Simulation summary

r2SCAN gives LaBi5Al2O12 (Cm) (remark: doubtful) a hole effective mass (harmonic mean over directions) of 2.170 mₑ. PET-MAD-S 1.6 (machine-learned potential) gives rutile stannic oxide (P42/mnm) (starting from orthorhombic Pnnm) an atomic volume of 12.1 Å³ per atom. Measurements on it find a volume of 11.91 Å³/atom (diffraction). PBE gives bridgmanite (magnesium metasilicate) (Pnma) an energy relative to the P21/c phase of 212.7 meV atom⁻¹. MACE-MPA-0 (machine-learned potential) gives FeCoNi2 (R3m) (remark: without LO-TO splitting) a highest optical phonon frequency at Γ of 241 cm-1. r2SCAN predicts that TiO2-II (Pbcn) (+1.6% uniaxial strain along [001], other dimensions held) has a calculated band-gap energy of 2.88 eV. When TiO2 (Pbcn) is measured, the band gap is 3.18 eV (powder, nanostructure, valence-loss EELS and UV-VIS diffuse reflectance). PBE gives an ultrathin sheet of bismuth(III) telluride (Bi2Te3) an average two-dimensional elastic modulus E2D of 50.32 N/m. PET-OMat-S+D3(BJ) (machine-learned potential) gives Bi3Sb3Se4Te5 (Cm) an E_form of -0.23 eV atom⁻¹. RPBE+D3 predicts that Mg2ZnO3 (C2/m) has a calculated Eg (direct) of 3.296 eV. PET-OMat-S+D3(BJ) (machine-learned potential) predicts that Ge3Si3N8 (C2) (uniaxially strained by -1.2% along [001]) has an atomic volume of 10.4 Å³ per atom. PBEsol gives HfZrN2 (P-3m1) (+1.5% uniaxial strain along [11-20], other dimensions held) a calculated band-gap energy of 0.00 eV. PET-OMat-S (machine-learned potential) gives NbWMo2 (P2/m) ((001) in-plane biaxial strain of +1%) a ΔE vs. the undeformed cell of 3.592 meV atom⁻¹ and an average in-plane normal stress (+ tensile, − compressive) of 3.446 GPa. GFN1-xTB (tight binding) predicts that wurtzite AlP (P63mc) has a bulk modulus B0 of 69 GPa. As measured, AlP (F-43m) has a bulk modulus of 95 GPa.